Q: What does revPBE give for a neutral Ga monovacancy (V(Ga)) in CaGa2Sb2 (R-3m, rhombohedral) (35 atoms per supercell)?
A: The density of states within about 0.4 eV of the Fermi level is 0.240 states/eV per atom.

Task: estimate the DFT (PBEsol) result for KBiPb (Imma) (remark: doubtful: the k-mesh, or the interpolation on it, may be too coarse).
Answer: density of states within about 0.4 eV of the Fermi level 0.410 states/eV per atom

Q: What does DFT (PBE) give for P on the O site (P(O)) in alpha-NaFeO2 (R-3m, rhombohedral) (on 1 of 14 sublattice sites) (remark: not the ground state; doubtful)?
A: The density of states within about 0.4 eV of the Fermi level is 0.405 states/eV per atom, the spin polarisation near the Fermi level is -43.01 % and the net spin moment of the cell is 29.99 μB.

Task: estimate the DFT-LDA result for TiZrGe2Si2 (F222).
Answer: density of states within about 0.4 eV of the Fermi level 0.377 states/eV per atom

Task: estimate the revTPSS result for Se on the S site (Se(S)) (3-fold site) in Mo6SnS8 Chevrel phase (with 6.25% selenium) (remark: doubtful).
Answer: density of states within about 0.4 eV of the Fermi level 0.464 states/eV per atom

Q: What does GFN1-xTB (tight binding) give for a neutral C interstitial in GeSi4C (P3m1) (24-atom cell)?
A: The density of states within about 0.4 eV of the Fermi level is 0.315 states/eV per atom.

Q: What does DFT (PBEsol) give for a neutral C interstitial in Hf4ZrN5 (R-3m) (30-atom cell)?
A: The density of states within about 0.4 eV of the Fermi level is 0.281 states/eV per atom.

Task: estimate the r²SCAN+D3(BJ)-ATM result for C49 ZrSi2.
Answer: density of states within about 0.4 eV of the Fermi level 0.228 states/eV per atom

Q: What does SCAN give for TaNbC2 (P-6m2) (remark: doubtful)?
A: The density of states within about 0.4 eV of the Fermi level is 0.367 states/eV per atom.

Q: What does WC give for fcc Ir (Fm-3m, cubic)?
A: The density of states within about 0.4 eV of the Fermi level is 0.991 states/eV per atom, the Drude plasma energy (mean over directions) is 10.41 eV and the resistivity times mean free path, ρλ (mean over directions) is 3.747 10⁻¹⁶ Ω m².
Experiment gives Ir (Fm-3m) a product of resistivity and mean free path of 3.8 10⁻¹⁶ Ω m² (film, 295 K, by Fuchs' model, Fuchs-Sondheimer fit of resistivity against thickness).

Task: estimate the DFT (PBEsol) result for N on the O site (N(O)) in cubic double perovskite Ba2CaOsO6 (with 8.33% nitrogen).
Answer: density of states within about 0.4 eV of the Fermi level 0.346 states/eV per atom, spin polarisation near the Fermi level 31.90 %, net spin moment of the cell 2.269 μB and largest spin moment on one atom 0.981 μB

Q: What does DFT-LDA give for P on the S site (P(S)) (next to 3 Ti) in TiMoS4 (P-6m2, hexagonal) (on 1 of 16 sublattice sites)?
A: The density of states within about 0.4 eV of the Fermi level is 0.279 states/eV per atom.